Calculations on Mg3CdTe2S2 (#35) with DFT-LDA yield a mean electronic relative permittivity of 5.655 and a long-wavelength refractive index (mean over directions) of 2.378.
With hybrid DFT (HSE06), we obtain for Cu4Si (#87) (uniaxially strained by +2.25% along [001]) a density of states within about 0.2 eV of the Fermi level of 0.198 states/eV per atom, an energy relative to the unstrained cell of 2.297 meV/atom and a uniaxial stress, positive in tension of 2.578 GPa.
Calculations on TiNi2 (#227) (uniaxially strained by +1.6% along [001]) with hybrid DFT (HSE06) (remark: without LO-TO splitting) yield a highest zone-center phonon frequency of 413 cm⁻¹.
With DFT (r2SCAN), we obtain for AuCu5Sn2 (I4/mmm) (on the lattice of AuCu5Ga2) a resistivity from phonons at 300 K (in the basal plane) of 4.547 μΩ cm, a resistivity from phonons at 300 K (along c) of 4.887 μΩ cm, an electron-phonon coupling constant λ of 0.230 and an electrons' mean free path at 300 K of 19.80 nm.
With hybrid DFT (HSE06), we obtain for RbAsCl3F (#1) ((001) plane strained biaxially by -1.5%) a calculated smallest direct gap of 4.870 eV.
Calculations on CrRh4 (I4/m) with DFT (PBEsol) yield a density of states within about 0.2 eV of the Fermi level of 1.131 states/eV per atom, a spin polarisation near the Fermi level of 9.98 % and a largest spin moment on one atom of 1.546 μB.
With DFT-LDA, we obtain for 4Hb-TaS2 (#194) a density of states within about 0.4 eV of the Fermi level of 0.508 states/eV per atom.
Calculations on Co3Ga2Ge (#65) with DFT (PBEsol) yield a calculated band gap of 0.00 eV.
With DFT-LDA, we obtain for Pb3SnSe3Te (R3m) a calculated band gap of 0.24 eV.
With r2SCAN+D4, we obtain for AlBiO3 (#12) ((001) plane strained biaxially by +2%) a volume of 12.3 Å³ per atom.
Calculations on zinc-blende ZnSe (F-43m) (+5.4% shear strain between [110] and [001]) with HSEsol yield a calculated band gap of 2.09 eV. As measured, unstrained ZnSe (cubic, F-43m) has a band gap of 2.67 eV (300 K).
Calculations on BeS (#136) (uniaxially strained by -0.5% along [001]) with TPSS yield a calculated band gap of 3.54 eV. In the lab, unstrained BeS (F-43m) shows a band gap of 5.5 eV.
Calculations on Ba3In2O6 (#139) ((110) plane strained biaxially by -2%) with DFT (r2SCAN) yield a static dielectric constant of 20.6.
Calculations on Ba2ZnH6 (#164) ((0001) plane strained biaxially by +2.4%) with DFT (PBEsol) yield a lowest optical phonon at the zone centre (negative if imaginary) of 98.61 cm⁻¹, a mean electronic relative permittivity of 6.155 and a long-wavelength refractive index (mean over directions) of 2.481.
Calculations on B3 MgO with SG4 yield an energy relative to the P63/mmc structure of 85.87 meV/atom.
With mBEEF, we obtain for Mn2FeIn (#216) (remark: not the ground state) a density of states within about 0.2 eV of the Fermi level of 0.971 states/eV per atom, a mean Fermi velocity of 3.048 10⁵ m/s, a spin polarisation near the Fermi level of -67.38 % and a largest spin moment on one atom of 3.914 μB.
With PET-OMat-S (machine-learned potential), we obtain for Ga2AlPAs2 (P3m1) (-0.75% biaxial strain in the (0001) plane) a volume of 22.5 Å³ per atom.
With hybrid DFT (HSE06), we obtain for VCu2 (#63) a calculated band gap of 0.00 eV.
With r2SCAN+D3(BJ)-ATM, we obtain for monoclinic Ga2S3 (Cc) (at 8 GPa) a lowest optical phonon at the zone centre (negative if imaginary) of 70.46 cm⁻¹, a mean electronic relative permittivity of 6.169 and a long-wavelength refractive index (mean over directions) of 2.484. In experiments on Ga2S3 (γ, F-43m) at ambient pressure, the electronic permittivity is 5.8 (298 K, infrared reflectivity).
With MS-PBEl, we obtain for VGeO4 (#82) (uniaxially strained by -2% along [001]) a net magnetic moment of 0.17 μB per atom.
Calculations on Sc2TiTe4 (#65) (lattice fixed to that of Sc2HfTe4) with HSE12 yield a density of states within about 0.2 eV of the Fermi level of 0.179 states/eV per atom, a spin polarisation near the Fermi level of 59.72 % and a largest spin moment on one atom of 1.462 μB.
With DFT-LDA, we obtain for GeSi3 (P-6m2) a volume of 20.2 Å³ per atom.
Calculations on BaSrW2O8 (#119) with N12 yield a lowest optical phonon at the zone centre (negative if imaginary) of 57.18 cm⁻¹.
With DFT (r2SCAN), we obtain for BaAuIn2Ge (#107) a density of states within about 0.2 eV of the Fermi level of 0.307 states/eV per atom, a Drude plasma energy (mean over directions) of 4.337 eV, a Drude plasma energy (in the basal plane) of 4.969 eV, a Drude plasma energy (along c) of 2.650 eV, a resistivity times mean free path, ρλ (mean over directions) of 22.33 10⁻¹⁶ Ω m² and a resistivity times mean free path, ρλ (in the basal plane) of 17.29 10⁻¹⁶ Ω m².
With DFT (PBEsol), we obtain for AlNbO4 (#119) a lowest optical phonon at the zone centre (negative if imaginary) of 170.9 cm⁻¹, a mean electronic relative permittivity of 4.991 and a long-wavelength refractive index (mean over directions) of 2.234.
Calculations on Co2FeAl (#225) (uniaxially strained by +1.5% along [111]) with optB88-vdW yield a volume of 11.6 Å³ per atom.
Calculations on W2SiGe (#10) (lattice fixed to that of Ti2SiGe) with hybrid DFT (HSE06) (remark: doubtful: a control may not isolate what it is meant to, or may not be quite as described) yield a density of states within about 0.2 eV of the Fermi level of 0.661 states/eV per atom and a mean Fermi velocity of 5.339 10⁵ m/s.
Calculations on Cu3Ti (Fm-3m) with DFT-LDA yield a formation energy of -0.08 eV per atom.
Calculations on Mn (#166) with MS-B86bl yield a volume of 10.4 Å³ per atom. As measured, Mn (I-43m) has a volume of 12.20 Å³/atom (diffraction).
Calculations on Fr5HF4 (I4/m) with DFT (PBEsol) yield a bulk modulus of 21 GPa.
With DFT (PBEsol), we obtain for BaNiCu2 (#160) a lowest optical phonon at the zone centre (negative if imaginary) of 44.83 cm⁻¹.
Calculations on CdZn3W4O16 (#3) ((100) plane strained biaxially by +1%) with DFT (r2SCAN) yield a static dielectric constant of 18.6.